GeBrI [C2/m]; r²SCAN+rVV10+SOC; calculated smallest direct gap: 2.243 eV
LiAgGa2S4 (lithium silver gallium sulfide) [I-42m]; AM05; calculated smallest direct gap: 1.503 eV
ordered SnSe0.5S1.5 [R-3m], +1.2% biaxial strain in the (0001) plane; DD-r²SCANH; calculated smallest direct gap: 1.851 eV
ordered Sn0.5Ge0.5S0.5Se0.5 [R3m], +4.5% biaxial strain in the (0001) plane, other dimensions held; LDA+SOC; calculated smallest direct gap: 0.530 eV
K2PbHfTe4 (potassium lead hafnium telluride) [P2/m]; DD-PBE0; calculated smallest direct gap: 1.001 eV
MgGeO3 [R32]; evGW@r²SCAN; calculated smallest direct gap: 6.515 eV [measured: MgGeO3 (Pbca): optical gap 5.68 eV (polycrystal, 295 K, diffuse reflectance)]
Zn3V2O8 (zinc vanadium oxide) [P-1]; GW (G0W0@HSE06); calculated smallest direct gap: 5.375 eV [measured: Zn3V2O8 (Cmce): band gap 2.96 eV (powder, UV-vis absorption edge with integrating sphere)]
ordered KAuSe1.5S0.5 [Amm2], on the lattice of Rb2Au2Se3S; r²SCAN; calculated smallest direct gap: 1.421 eV
GeSiN2O [Cm], +1.5% biaxial strain in the (001) plane; HSE; calculated smallest direct gap: 5.330 eV
ZnAlAsSe [R3m], -1.5% biaxial strain in the (0001) plane; BEEF-vdW; calculated smallest direct gap: 1.343 eV
NaBe4As3 (sodium beryllium arsenide) [P4/mmm]; PBEsol0; calculated smallest direct gap: 2.345 eV
HgIn4Sb4S [R3m]; HSE; calculated smallest direct gap: 0.179 eV